6R-TaSe₂ in R3m, +0.5% uniaxial strain along [11-20]
functional: rVV10
calculated band gap: 0.00 eV
observed: unstrained TaSe2 (2H, P63/mmc): band gap 0 eV (a metal, no gap)

CsGaCdCl₆ in P312
functional: MACE-MPA-0 (machine-learned potential)
elastic stiffness constant C44: 5.07 GPa
Hill-averaged Poisson ratio: 0.314
aggregate compressional wave velocity V_P: 2.836 km s⁻¹
transverse acoustic velocity v_T in polycrystalline form: 1.477 km s⁻¹
θ_D from the mean sound velocity: 152.1 K

GaSeS in Pmna
functional: hybrid DFT (HSE06)
calculated lowest direct band-gap energy E_dir: 3.045 eV
direction-averaged hole mass m_h (harmonic mean): 0.619 m0

ScAl₆BN₈ in P3m1
functional: HISS+SOC
calculated lowest direct band-gap energy E_dir: 4.928 eV

C11H12FIN4O3 in P1, at 1 GPa
functional: r2SCAN+D3(BJ)
remark: doubtful: two programs disagree under rVV10
cell length b: 6.698 Å
observed: C11H12FIN4O3 (P1): a = 5.26, b = 7.157, c = 9.013 Å (single crystal, 293 K, single-crystal X-ray diffraction, on the paper's own axes)

Y₂Pt₆Al in C2/m, +1.5% biaxial strain in the (001) plane
functional: PET-OMat-S (machine-learned potential)
ΔE vs. the undeformed cell: 6.231 meV per atom
average in-plane stress (tensile positive): 3.541 GPa

ordered FrZn₀.₅Cd₀.₅As in P6̄m2, +1.5% biaxial strain in the (0001) plane
functional: PET-MAD-S 1.6 (machine-learned potential)
volume: 35.1 Å³ per atom

In3Al3P2As4 in P3m1
functional: DFT (r2SCAN)
median of the optical transition energies: 4.494 eV

MgZrRuRh in P4̄2m
functional: r2SCAN+rVV10
density of states N(E) averaged over approximately E_F ± 0.4 eV: 0.480 states/eV per atom

CaMg2MnSe4 in Fmmm
functional: PBEsol+DMFT
long-time d-shell moment in the paramagnet (maximum over sites): 4.809 μ_B
max. d-shell μ_inst: 4.829 μ_B

HgI in F-43m, at 0.5 GPa
functional: HSE06+D3(BJ)
calculated band gap: 0.00 eV
observed: HgI (I4/mmm): band gap 2.37 eV (at 300 K, by optical absorption, on a single crystal)

ordered Sr₀.₅Ca₀.₅Ni₄Sn₂ in I422, +2.4% biaxial strain in the (110) plane, other dimensions held
functional: MS-B86bl
density of states N(E) averaged over approximately E_F ± 0.4 eV: 0.784 states/eV per atom

FeCo2PtN in P4/mmm, at 12 GPa
functional: DFT-PBEsol
volume: 10.2 Å³ per atom

Sr2RhCdN in P4/mmm
functional: DFT (r2SCAN)
density of states N(E) averaged over approximately E_F ± 0.2 eV: 0.370 states/eV per atom

FeNi₃ in P4/mmm
functional: DFT (r2SCAN)
remark: not the ground state; doubtful
orbital moment m_orb of the most strongly magnetic element: 0.046 μ_B

Sn3Zn2Te5 in R-3m, on the lattice of Pb3Zn2Te5
functional: optPBE-vdW
density of states N(E) averaged over approximately E_F ± 0.2 eV: 0.168 states/eV per atom

Fe₆CoSi₇ in P4/mmm
functional: MS-PBEl
remark: doubtful: it includes the strain energy of another functional's geometry
E_form: -0.45 eV per atom

Sr2Zn3Al in P-6m2, +2% biaxial strain in the (11-20) plane
functional: DFT (r2SCAN)
volume: 26.3 Å³ per atom

NpAl₂ in Fd3̄m
functional: DFT (LDA)
E_form: 0.10 eV per atom

Sc4Sb2SiP in P-3m1
functional: MACE-MPA-0 (machine-learned potential)
elastic stiffness constant C44: 60.73 GPa
Hill-averaged Poisson ratio: 0.322
aggregate compressional wave velocity V_P: 4.951 km s⁻¹
transverse acoustic velocity v_T in polycrystalline form: 2.539 km s⁻¹
θ_D from the mean sound velocity: 301.2 K

In₂GaSe₂S in P3m1
functional: HSE06+D3(BJ)
average electron effective mass: 0.15 m0

Pb3As2O8 in C2/m
functional: TM
remark: doubtful: it includes the strain energy of another functional's geometry
E_form: -1.41 eV per atom
observed: Pb3As2O8 (P21/c): formation enthalpy -1780.2 kJ/mol (298 K)

Pt5AgSe in P4/mmm
functional: DFT (r2SCAN)
density of states N(E) averaged over approximately E_F ± 0.2 eV: 0.520 states/eV per atom

ordered In₀.₂₅Al₀.₇₅P in Amm2, +2% biaxial strain in the (100) plane, other dimensions held
functional: DFT-PBEsol
static relative permittivity: 11.6